First-principles data

GFN1-xTB (tight binding) gives PbGeSi$_4$N$_8$ [R3m] a bulk modulus of 192 GPa.
r²SCAN+D3(BJ) gives trigonal Se [P3221] (-2.25% uniaxial strain along [11-20], other dimensions held) an energy relative to the unstrained cell of 1.129 meV/atom and a uniaxial stress, positive in tension of -0.528 GPa.
DFT (PBE) gives cubic LaAlO$_3$ a lattice constant a of 3.811 Å, a density of 6.418 g/cm³, a mean distance to the nearest neighbour of 2.063 Å, a shortest distance from Al to its first shell of neighbours of 1.905 Å and a longest distance from Al to its first shell of neighbours of 1.905 Å. Experimentally, it has a = 3.79 Å (perovskite, cubic perovskite cell). Experimentally, LaAlO3 (perovskite, R-3c) has a density of 6.532 g/cm³ (from unit-cell volume).
HSE06@PBE gives LaTaO$_4$ [P2/c] a calculated band gap of 5.8 eV.
DFT (PBE) predicts that TiNbO$_4$ [P$\bar{4}$m2] has a density of states within about 0.2 eV of the Fermi level of 0.652 states/eV per atom, a spin polarisation near the Fermi level of 89.50 % and a largest spin moment on one atom of 0.481 μB.
DFT (PBE) predicts that NaCl-type NdSe has a volume of 27 Å³/atom. In experiments on it, the volume is 25.40 Å³/atom (diffraction).
DFT (PBE) gives Au₂TiMoO₆ (gold titanium molybdenum oxide) [P4/mmm] a lowest optical phonon at the zone centre (negative if imaginary) of -230.7 cm⁻¹.
PET-MAD-S 1.6 (machine-learned potential) predicts that CdZn4S5 [R3m] (+2.25% uniaxial strain along [0001]) has a volume of 21 Å³/atom.
PET-OMat-S (machine-learned potential) predicts that ordered Ga$_{0.75}$Al$_{0.25}$As [P$\bar{4}$m2] (biaxially strained by +2% in the (001) plane) has a lowest optical phonon at the zone centre (negative if imaginary) of 66.32 cm⁻¹.
DFT (r2SCAN) gives LiCoInF$_6$ [P321] a largest spin moment on one atom of 2.780 μB.
HSE06@PBE gives tetragonal GeO$_2$ (biaxially strained by +0.8% in the (001) plane) a calculated smallest direct gap of 3.809 eV. When unstrained GeO2 (rutile, P42/mnm) is measured, the band gap is 4.68 eV (10 K, optical absorption).
DFT (PBEsol) predicts that MgCu3O4 [P-43m] has a density of states within about 0.2 eV of the Fermi level of 0.918 states/eV per atom, a spin polarisation near the Fermi level of -25.63 % and a largest spin moment on one atom of 0.465 μB.